First-principles data

We ran r2SCAN+rVV10 on Rb₂Ce₂NpS₆ (C2/m) and found that its average volume per atom is 31.3 A^3/atom.
When K₂FeIO₆ (Fm-3m) is calculated with r²SCAN, the average volume per atom is 12.1 A^3/atom.
When NbW5 (Cmmm) is calculated with r²SCAN, the average volume per atom is 16.2 A^3/atom.
When BaPdF₄ (Fddd) is calculated with r²SCAN, the average volume per atom is 17.1 A^3/atom.
When RbTl2I3 (I4/mmm) is calculated with r2SCAN+rVV10, the average volume per atom is 44.1 A^3/atom.
When Na₃GaCr₂O₆ (C2/m) is calculated with r2SCAN+U, the average volume per atom is 10.2 A^3/atom.
When TlIn₅I₆ (C2/m) is calculated with r2SCAN+rVV10, the average volume per atom is 41.0 A^3/atom.
When Ba4BiScTi4O15 (Cmmm) is calculated with r²SCAN, the average volume per atom is 12.8 A^3/atom.
When AuIn₂Se₄ (I-4) is calculated with r2SCAN+rVV10, the average volume per atom is 27.0 A^3/atom.
We ran r²SCAN on Y₃AuIn₃Ge₂ (P-62m) and found that its average volume per atom is 22.8 A^3/atom.
We ran r²SCAN on YPd₄Si (Cmmm) and found that its average volume per atom is 16.9 A^3/atom.
When Cs2Hg2SnBr4 (I4/mmm) is calculated with r2SCAN+rVV10, the average volume per atom is 34.8 A^3/atom.
We ran r2SCAN+rVV10 on K₄ThPu₃S₈ (R-3m) and found that its average volume per atom is 27.2 A^3/atom.
We ran r²SCAN on Y₂CuIn₃ (Cm) and found that its average volume per atom is 23.5 A^3/atom.
When Cu₄PtO₅ (P2/m) is calculated with r2SCAN+U, the average volume per atom is 11.2 A^3/atom.
We ran r2SCAN+rVV10 on lithium ammonium monofluorophosphate (NH₄LiPO₃F) (P2₁/c) and found that its average volume per atom is 8.6 A^3/atom. In experiments on it, the volume is 9.00 Å³/atom (diffraction).
When Cs₂Y₂ZrSe₆ (C2/m) is calculated with r2SCAN+rVV10, the average volume per atom is 33.0 A^3/atom.
We ran r²SCAN on BaMg₉Al₂ (I4₁/amd) and found that its average volume per atom is 24.3 A^3/atom.
When Li₄CrNbW₂O₁₂ (P1) is calculated with r2SCAN+U, the average volume per atom is 10.1 A^3/atom.
We ran r²SCAN on Pt5AuSi (P4/mmm) and found that its average volume per atom is 15.7 A^3/atom.
When La₆Ru₃Ag (P2₁/m) is calculated with r²SCAN, the average volume per atom is 29.2 A^3/atom.
We ran r²SCAN on SnSbO₄ (I4₁md) and found that its average volume per atom is 12.8 A^3/atom.
When La₄Fe (Fdd2) is calculated with r²SCAN, the average volume per atom is 34.5 A^3/atom.
When Fr2U2S5 (Cmce) is calculated with r2SCAN+rVV10, the average volume per atom is 28.2 A^3/atom.